[r2SCANh] ZnBe3Te4 in P-43m: volume = 24 Å³ per atom
[r2SCAN+rVV10] Al2SbTe in P-3m1: net moment = 0.0 μB per atom
[r2SCAN] Ti3O3N2 in Cmcm: shear modulus = 92 GPa, Young's modulus = 238 GPa
[r2SCAN+rVV10] (As4S4)(S8)4 in C222: density = 2.25 g/cm³, energy above competing phases = 33 meV/atom, cohesive energy = 3.09 eV/atom
[r2SCAN+rVV10] AgC2O2 in P21/c: energy of formation = -0.4 eV per atom
[r2SCAN] Ta8WN9 in R3m: net moment = 0.0 μB per atom
[r2SCAN] Ag3CdO4 in Pm-3n: density = 7.83 g/cm³, energy above competing phases = 46 meV/atom, cohesive energy = 3.02 eV/atom, states at Fermi level = 0.37 per eV per atom
[r2SCAN] Mn3Fe2GeSi2 in Cmcm: shear modulus = 73 GPa, Young's modulus = 185 GPa
[derived from HSE06, and from the study of self-trapping (r2SCAN+rVV10, with the carrier's self-interaction removed)] KH2S3 in P1: computed band gap less the depth of the self-trapped hole's level = 1.57 eV
[r2SCAN+D4] Hf4Te23 in C2/m: net moment = 0.0 μB per atom
[r2SCAN] MnU4N8 in P4/mmm: density = 11.78 g/cm³, energy above competing phases = 38 meV/atom, cohesive energy = 6.34 eV/atom
[r2SCAN] Sr3Cd2P2Se2 in R-3m, v_Se^0: change of the net moment by a vacancy = 0.00 μB
[r2SCAN] K2Li3GaSe4 in Ibam, (001) surface plane: ionization potential = 3.5 eV
[r2SCAN] K3CuF6 in P2_1/c: density = 3.07 g/cm³, energy above competing phases = -15 meV/atom, cohesive energy = 3.74 eV/atom
[r2SCAN] NaCuSnTe2 in Pnma, (101) surface plane: ionization potential = 3.7 eV
[r2SCAN] Rb2ScAl9C2Se12 in P-4m2: computed band gap = 2.1 eV
[r2SCAN] YbNiH3 in Pm-3m: volume = 8 Å³ per atom
[r2SCAN] LuHf2Pt3Sn2Bi in P-4m2: computed least direct gap = 0.34 eV
[r2SCAN+rVV10] Ca3TeSeS in P6_3mc: bulk modulus = 52 GPa
[r2SCAN+rVV10] NH4CsAg2Cd2I8 in P222: volume = 32 Å³ per atom
[r2SCAN] NaCoSi in P4/nmm: computed band gap = 0.0 eV
[r2SCAN] WMoO6 in R3m, (01-15) surface plane (remark: may be polar): surface energy = 0.9 J/m²
[r2SCAN+rVV10] Bi2Te3 in Fd-3m: density = 5.83 g/cm³, energy above competing phases = 356 meV/atom, cohesive energy = 2.44 eV/atom [measured: Bi2Te3 (R-3m): cohesive energy 2.34 eV per atom (heats of formation); Bi2Te3 (tellurobismuthite, R-3m): density 7.74 g/cm³]
[r2SCAN+rVV10] CsPtGa4Sn2 in P4/mmm, (110) surface plane: surface energy = 0.5 J/m²
[r2SCAN+rVV10] GeSi4H2I in C2/m: bulk modulus = 25 GPa
[HSE06] CaFeO3 in P21/c: computed band gap = 0.9 eV
[DD-RSH-CAM with spin-orbit coupling] Al2SbAs in R3m: computed excess of the least direct gap over the band gap by DD-RSH-CAM = 0.00 eV
[r2SCAN+U] wolframite-type FeWO4: volume = 11 Å³ per atom [measured: volume 11.31 Å³/atom (diffraction)]
[HSE06] KYNb6Cl18 in R3: computed least direct gap = 1.57 eV
[r2SCAN] Sc3InO6 in Ibca: energy of formation = -3.3 eV per atom
[HSE06] gamma-GaSe in R3m: computed least direct gap = 1.75 eV, computed band gap with spin-orbit coupling = 1.72 eV [measured: band gap 2.1 eV (Photoluminescence), band gap 2.0 eV]
[the study of doping limits (r2SCAN+rVV10, against HSE06's band edges)] K2AsP2 in Fmmm: p-type doping limit above the valence-band top = -0.62 eV, n-type doping limit below the conduction-band bottom = -0.14 eV